Computed values

Q: What does hybrid DFT (HSE06) give for a two-dimensional structure of Mg2 O1 Se6 Sn1 (remark: doubtful)?
A: The ionisation energy is 6.76 eV.

Task: estimate the MACE-MPA-0 (machine-learned potential) result for Li4NH (lithium nitride hydride) [I41/a, no. 88] (under biaxial strain of -1% in the (100) plane).
Answer: V/N 9.8 Å^3/atom
When unstrained Li4NH (I41/a) is measured, the volume is 9.79 Å³/atom (293 K, diffraction).

Task: estimate the WC result for Cd3SeTe2 [Imm2] (-1.5% biaxial strain in the (010) plane).
Answer: hole effective mass m_h* harmonically averaged over directions 0.140 m_e, strain energy E_s 2.901 meV atom⁻¹ and mean in-plane stress σ_∥ (positive = tensile) -0.955 GPa

Task: estimate the DFT (r2SCAN) result for Hf2 Si4 Ti1 Zr1 [Pmm2, no. 25].
Answer: V/N 17.1 Å^3/atom

Q: What does PBE+U give for Ba2MnF6 [Cmce]?
A: The length of lattice vector a is 17.90 Å, the lattice constant b is 6.104 Å and the lattice constant c is 6.101 Å.

Q: What does MACE-MPA-0 (machine-learned potential) give for TlTe [I4/mcm]?
A: The V/N is 34.8 Å^3/atom.
When it is measured, the volume is 32.37 Å³/atom (diffraction).

Task: estimate the PET-MAD-S 1.6+D3(BJ) (machine-learned potential) result for MgZnO2 [Cmmm] (started as Cmmm (form 1)).
Answer: V/N 12.2 Å^3/atom

Q: What does DFT (LDA) give for 4H-SiC [P63mc] (+0.75% biaxial strain in the (0001) plane) (remark: without LO-TO splitting)?
A: The highest phonon wavenumber at q = 0 (without LO–TO splitting) is 911 cm-1.
In the lab, unstrained SiC (3-layer polytype, F-43m) shows a highest zone-centre phonon of 795 cm⁻¹ (Raman).

Task: estimate the DFT (LDA) result for NaAgNb2O6 [R3].
Answer: E_form -2.63 eV atom⁻¹

Task: estimate the DFT-PBEsol result for ZnGeN2 (zinc germanium dinitride) [Pmn21, no. 31].
Answer: relative energy vs. Pna21 ordering 144.3 meV atom⁻¹

Task: estimate the GFN1-xTB (tight binding) result for TiS2 (titanium disulphide) [P-3m1, no. 164] (remark: doubtful: it relaxed to a cell whose proportions differ from the given one's by over 8%).
Answer: V/N 17.3 Å^3/atom
Measurements on it find a volume of 19.14 Å³/atom (diffraction).

Q: What does DFT-PBE give for Ca1 O2 Te1 Ti1 [P4/mmm, no. 123]?
A: The conduction-band effective mass is 0.42 m_e.

Q: What does DFT (r2SCAN) give for cubic double perovskite Sr2MnWO6 [Fm-3m]?
A: The V/N is 13.0 Å^3/atom.
Experiment gives Sr2MnWO6 (P21/c) a volume of 12.92 Å³/atom (diffraction).

Task: estimate the DFT-PBEsol result for O6 Sc1 Sr2 Ta1 [Amm2, no. 38] (under +3.6% shear between [001] and [100]) (remark: doubtful: the cell may not be fully relaxed).
Answer: computed E_g 1.36 eV

Q: What does DFT-PBEsol give for Sc3GaN4 [Pmmm] (on the lattice of Sc3InN4)?
A: The isotropic shear modulus μ (Hill approximation) is 109.9 GPa, the Hill-averaged Young's modulus is 267.7 GPa, the Poisson's ratio (Voigt–Reuss–Hill average) is 0.218, the longitudinal wave velocity of the polycrystalline aggregate is 8.051 km s⁻¹ and the shear sound speed (polycrystalline) is 4.836 km s⁻¹.

Q: What does MACE-MPA-0 (machine-learned potential) give for FeNiB [Cm]?
A: The E_form is -0.25 eV atom⁻¹.

Q: What does DFT (LDA) give for Nb1 O6 Pb2 Zr1 [P4mm, no. 99]?
A: The DOS near E_F (about ±0.2 eV) is 0.281 states/eV per atom.

Task: estimate the DFT (LDA) result for Ge2 Hf1 Ni1 Si2 [C2, no. 5].
Answer: DOS near E_F (about ±0.2 eV) 0.495 states/eV per atom

Task: estimate the PBE+U result for TaNb2VO10 [Pm] (at 4 GPa).
Answer: conduction-band effective mass 1.59 m_e

Task: estimate the DFT-PBEsol result for O6 Pb1 Sr1 Ti2 [P4/mmm, no. 123] (remark: doubtful: it includes the strain energy of another functional's geometry).
Answer: E_form -2.78 eV atom⁻¹

Task: estimate the rev-vdW-DF2 result for Ge2SbScTe5 [P3m1].
Answer: calculated density 6.018 g/cm³, mean distance to the closest neighbouring atom 2.932 Å, length of lattice vector a 4.215 Å, lattice constant c 17.04 Å and average Sc-site bond length (6 nearest neighbors) 2.951 Å

Task: estimate the AM05 result for As2 Ga3 N1 [P3m1, no. 156].
Answer: computed E_g 0.00 eV

Q: What does DFT-PBE give for C1 Ti1 W1 [P3m1, no. 156]?
A: The V/N is 12.6 Å^3/atom.

Q: What does DFT-PBE give for cubic perovskite barium metatitanate (under biaxial strain of +1.2% in the (111) plane)?
A: The computed direct band gap is 1.770 eV.
In the lab, unstrained BaTiO3 (Pm-3m) shows a band gap of 3.41 eV (thermal gap from high-temperature equilibrium conductivity (above 600 C), conductivity minimum vs PO2).